CrSrF4 in I4/mcm (FM ordering) was studied in r2SCAN, where its calculated E_gap equals 2.6 eV.
ordered In0.2Al0.8As0.8Sb0.2 in I-4m2 (8 GPa) was studied in r2SCAN, where its onset of the high-absorption region (α ≥ 10/μm) equals 3.000 eV, its reflectance R at λ = 589 nm equals 29.31 %, its real refractive index (589 nm) equals 3.360, its Im(ñ) at 589 nm equals 0.046 and its real refractive index (193 nm) equals 1.502.
Within HSE06, Hg8Pt in I4/mmm is found to have a formation enthalpy of 0.1 eV atom⁻¹.
ZrSeTe in C2/m was studied in r²SCAN+D3(BJ), where its lattice constant a equals 14.48 Å, its b-axis length equals 3.890 Å, its c-axis lattice parameter equals 6.729 Å, its ρ equals 5.793 g/cm3 and its mean distance to the closest neighbouring atom equals 2.754 Å.
Within r2SCAN, Cu3Ni2Co2 in Imm2 (uniaxial [001] strain of -1.5%, laterally clamped) is found to have a D(E) averaged from about 0.2 eV below to about 0.2 eV above EF of 0.728 states/eV per atom, a spin polarization near the Fermi level of -60.35 %, a maximum local spin moment of 1.991 μ_B, an energy relative to the unstrained structure of 2.810 meV atom⁻¹ and an applied uniaxial stress (σ > 0 for tension) of -5.662 GPa.
Within HSE06, alpha-cristobalite germanium oxide ((100) biaxial strain, ε∥ = +2.4%, ε⊥ = 0) is found to have an average electron effective mass of 0.46 m_0.
Within r2SCAN, SiO2 in P6222 (+0.8% uniaxial strain along [0001]) (remark: doubtful) is found to have a hole effective mass (harmonic mean over directions) of 2.631 m_0.
Within r2SCAN, PdCu4Sn in F-43m is found to have a mean atomic volume of 14 Å3/atom.
As measured, Ti2O3 (corundum, R-3c) has a Debye temperature of 674 K (calorimetric). As measured, Ti2O3 (α-Al2O3 type, R-3c) has a Poisson's ratio of 0.302 (296 K, Hill average of single-crystal constants, ultrasonic pulse), a longitudinal speed of sound of 8.523 km/s (300 K, Hill average of single-crystal constants, ultrasonic pulse) and a transverse speed of sound of 4.543 km/s (296 K, Hill average of single-crystal constants, ultrasonic pulse). Within PBEsol, titanium sesquioxide (Ti2O3) in Ia-3 is found to have a C44 of 65.14 GPa, a maximum local spin moment of 0.774 μ_B, a Poisson's ratio (Voigt–Reuss–Hill average) of 0.362, an isotropic aggregate VP of 7.963 km s⁻¹, a transverse wave speed cT in a polycrystalline solid of 3.702 km s⁻¹ and a θD from the mean sound velocity of 567.7 K.
Within r2SCAN, ordered In0.6Al0.4P0.8Sb0.2 in R3m is found to have a hole effective mass (harmonic mean over directions) of 0.267 m_0.
ordered Tl2Se0.5S0.5 in R-3m was studied in PBEsol, where its ρ equals 8.502 g/cm3, its mean distance to the closest neighbouring atom equals 2.945 Å, its lattice constant a equals 4.234 Å, its c-axis lattice parameter equals 70.09 Å and its average distance from the Tl site to the atoms in its nearest-neighbour shell equals 3.202 Å.
Within SevenNet-0 (machine-learned potential), Ag5ZrMg4 in P4/mmm is found to have a C44 of 30.10 GPa, a Poisson's ratio (Voigt–Reuss–Hill average) of 0.408, an isotropic aggregate VP of 3.631 km s⁻¹, a transverse wave speed cT in a polycrystalline solid of 1.433 km s⁻¹ and a θD from the mean sound velocity of 181.3 K.
In4NAs2Sb in R3m ([0001] axis strained uniaxially by -3%) was studied in r2SCAN, where its mean ε_trans equals 0.939 %.
Fe5Co4Pt in P4/mmm (+1.2% uniaxial strain along [001]) was studied in EAM (force field) (remark: doubtful: it relaxed to a cell whose proportions differ from the given one's by over 8%), where its energy relative to the unstrained structure equals 0.449 meV atom⁻¹ and its applied uniaxial stress (σ > 0 for tension) equals 1.036 GPa.
Experimentally, Ni (Fm-3m) has a transverse speed of sound of 3.078 km/s (polycrystal, hard) and a Debye temperature of 456 K (calorimetric, specific-heat curve fitting). hexagonal close-packed nickel was studied in PBEsol, where its transverse wave speed cT in a polycrystalline solid equals 3.078 km s⁻¹ and its θD from the mean sound velocity equals 470.6 K.
Within PET-OMat-S (machine-learned potential), BaAuN in C2/c is found to have a formation enthalpy of -0.4 eV atom⁻¹.
Experiment gives unstrained Nb (Im-3m) a volume of 17.98 Å³/atom (diffraction). body-centered cubic niobium metal ([001] axis strained uniaxially by -2%) was studied in BEEF-vdW, where its mean atomic volume equals 18 Å3/atom.
Within optB88-vdW, PdRh6Fe in Pmm2 (remark: not the ground state) is found to have a D(E) averaged from about 0.2 eV below to about 0.2 eV above EF of 1.532 states/eV per atom, a spin polarization near the Fermi level of 8.98 % and a maximum local spin moment of 2.879 μ_B.
Measurements on unstrained Se (trigonal, P3121) find a hole mass of 1.4 m_e (density-of-states). trigonal selenium ([11-20] axis strained uniaxially by +4.5%) was studied in MS2, where its hole effective mass (harmonic mean over directions) equals 0.448 m_0.
CrGaF6 in R-3 was studied in r2SCAN (remark: doubtful: it includes the strain energy of another functional's geometry), where its formation enthalpy equals -3.0 eV atom⁻¹.
ordered Ba0.5Sr0.5HgSb in P-3m1 (4 GPa) was studied in PBEsol, where its D(E) averaged from about 0.2 eV below to about 0.2 eV above EF equals 0.331 states/eV per atom.
In the lab, unstrained ZrTiO4 (alloy, Pbcn) shows a band gap of 3.65 eV (diffuse reflectance at room temperature). ZrTiO4 in Pmmm (+1.2% uniaxial strain along [010]) was studied in PBE0, where its calculated E_gap equals 4.1 eV.
TiAg3F7 in R3m was studied in PET-MAD-S 1.6 (machine-learned potential), where its C44 equals 17.59 GPa, its Poisson's ratio (Voigt–Reuss–Hill average) equals 0.375, its isotropic aggregate VP equals 3.942 km s⁻¹, its transverse wave speed cT in a polycrystalline solid equals 1.764 km s⁻¹ and its θD from the mean sound velocity equals 251.0 K.
PbIrF6 in R-3 was studied in SevenNet-l3i5 (machine-learned potential) (remark: doubtful: it relaxed to a cell whose proportions differ from the given one's by over 8%), where its mean atomic volume equals 18 Å3/atom.
TaCs2I6 in P-3m1 was studied in MS-PBEl (remark: doubtful: it relaxed to a cell whose proportions differ from the given one's by over 8%), where its mean atomic volume equals 54 Å3/atom.
Within PET-OMat-S (machine-learned potential), TiZr2Ge6 in C222 (remark: without LO-TO splitting) is found to have a highest phonon wavenumber at q = 0 (without LO–TO splitting) of 255 cm-1.
Within r2SCAN, Al2InB2As5 in P1 (P1 configuration, 63% heteroatomic pairs) is found to have a hole effective mass (harmonic mean over directions) of 0.239 m_0 and an E − E(Cm order, 37% unlike pairs) of -17.93 meV atom⁻¹.
Experiment gives unstrained UCoGa5 (P4/mmm) a volume of 17.21 Å³/atom (diffraction). UCoGa5 in P4/mmm (+0.5% biaxial strain in the (001) plane) was studied in LDA, where its mean atomic volume equals 16 Å3/atom.
Mg5Zr3 in I4/mmm (-4.5% biaxial strain in the (001) plane, other dimensions held) was studied in MS-PBEl, where its D(E) averaged from about 0.2 eV below to about 0.2 eV above EF equals 0.873 states/eV per atom, its energy relative to the unstrained structure equals 38.53 meV atom⁻¹ and its mean in-plane stress σ∥ (positive = tensile) equals -6.745 GPa.
Within r2SCAN, ordered NbPdSi0.75Ge0.25 in Pm ([010] axis strained uniaxially by -1.2%) is found to have a distance from palladium to the furthest atom in its first coordination sphere of 3.140 Å and a mean ε_trans of 0.505 %.
CuAlBr4 in I-4 was studied in r2SCAN (remark: doubtful), where its hole effective mass (harmonic mean over directions) equals 3.988 m_0.
Within PET-OMAD-S (machine-learned potential), GaIn3P2Sb2 in Amm2 (remark: without LO-TO splitting) is found to have a highest phonon wavenumber at q = 0 (without LO–TO splitting) of 288 cm-1.